compound & space group & case & functional & remark & result & measured \\
\hline
C$_6$F$_4$I$_2$ & P2$_1$/c & P = 1.5 GPa & r2SCAN+D3(BJ) & - & volume 16.0 Å³ per atom & C6F4I2 (P21/c) at ambient pressure: volume 17.39 Å³/atom (180 K, diffraction) \\
BF$_2$ & P2$_1$/c & - & rev-vdW-DF2 & - & calculated E$_g$ (direct) 4.914 eV & - \\
Co$_3$Ge$_4$Ni$_4$Ru & P3m1 & - & MACE-MPA-0 (machine-learned potential) & without LO-TO splitting & ω$_{max}$(Γ) 244 1/cm & - \\
Ti5Ni4Al & P4/mmm & - & DFT (r2SCAN) & - & average DOS within approximately ±0.2 eV of the Fermi level 1.104 states/eV per atom & - \\
C6H18Cr2N12 & R-3 & - & DFT (LDA) & - & largest local magnetic moment (spin contribution) 2.929 μ_B & - \\
ordered Mg$_{0.5}$Cd$_{0.5}$CoNiIn & P$\bar{4}$m2 & P = 6 GPa & DFT-PBEsol & - & average DOS within approximately ±0.2 eV of the Fermi level 0.642 states/eV per atom; spin polarization ratio near the Fermi energy 8.36 %; largest local magnetic moment (spin contribution) 0.311 μ_B & - \\
CoNb$_2$O$_6$ & P4$_2$/mnm & - & optB86b-vdW+U & - & largest local magnetic moment (spin contribution) 2.707 μ_B & - \\
IrLiO$_6$Si$_2$ & R3 & - & DFT-PBEsol & - & bulk modulus B 219 GPa & - \\
CuFe$_4$V$_4$Zn$_3$ & I4mm & - & DFT (r2SCAN) & doubtful & magnetic moment per atom 0.38 μB per atom & - \\
Al$_2$O$_4$Pb & P2$_1$/m & - & hybrid DFT (HSE06) & - & calculated E$_g$ (direct) 3.985 eV & - \\
Co$_4$Ga$_3$Sn & P4/mmm & - & DFT-PBEsol & - & average DOS within approximately ±0.2 eV of the Fermi level 0.655 states/eV per atom & - \\
TaPtSi & Cmcm & - & hybrid DFT (HSE06) & - & calculated band-gap energy 0.00 eV & - \\
Ba3Sc4O9 & R-3 & -1% biaxial strain in the (0001) plane & hybrid DFT (HSE06) & doubtful: the cell's symmetry or starting geometry may have kept it from a lower structure & calculated E$_g$ (direct) 5.313 eV & - \\
Ni$_3$Ti$_2$V & R$\bar{3}$m & uniaxially strained by +2% along [1$\bar{1}$00] & DFT (r2SCAN) & - & volume 13.0 Å³ per atom & - \\
InSSc$_2$ & R$\bar{3}$m & - & DFT (LDA) & - & minimum optical phonon frequency ω$_{min}$ at the Γ point (imaginary modes negative) 106.5 1/cm & - \\
N$_2$PbTi$_4$Zn & P$\bar{6}$m2 & - & DFT (r2SCAN) & - & average DOS within approximately ±0.2 eV of the Fermi level 0.578 states/eV per atom & - \\
AgF$_2$LiPb$_2$Te$_2$ & P$\bar{4}$m2 & - & hybrid DFT (HSE06) & - & calculated E$_g$ (direct) 1.956 eV & - \\
Br$_6$CdCrTl & P312 & - & DFT (LDA) & - & magnetic moment per atom 0.33 μB per atom & - \\
CrNi$_7$ & P4/mmm & - & DFT (r2SCAN) & doubtful & ΔH$_f$ 0.05 eV atom⁻¹ & - \\
CrHfN$_7$Ti$_5$ & R3m & - & DFT-PBEsol & - & ΔH$_f$ -1.70 eV atom⁻¹ & - \\
SrSc2FeO6 & R-3 & - & DFT (LDA) & - & average DOS within approximately ±0.2 eV of the Fermi level 0.591 states/eV per atom; spin polarization ratio near the Fermi energy -100 %; largest local magnetic moment (spin contribution) 1.724 μ_B & - \\
Bi$_2$O$_2$Se & Immm & lattice parameters set to Bi$_2$O$_2$S values & DFT-PBEsol & - & mean nearest-neighbour (NN) spacing 2.474 Å; average distance from the Se site to its 20 nearest neighbors 3.457 Å & - \\
ordered Hf$_{0.5}$Zr$_{0.5}$MoSi & Pmn2$_1$ & - & DFT (r2SCAN) & - & ΔH$_f$ -0.75 eV atom⁻¹ & - \\
NiPt$_2$Si$_3$Ti$_3$ & P3m1 & uniaxially strained by -1% along [11$\bar{2}$0] & hybrid DFT (HSE06) & - & calculated E$_g$ (direct) 1.811 eV & - \\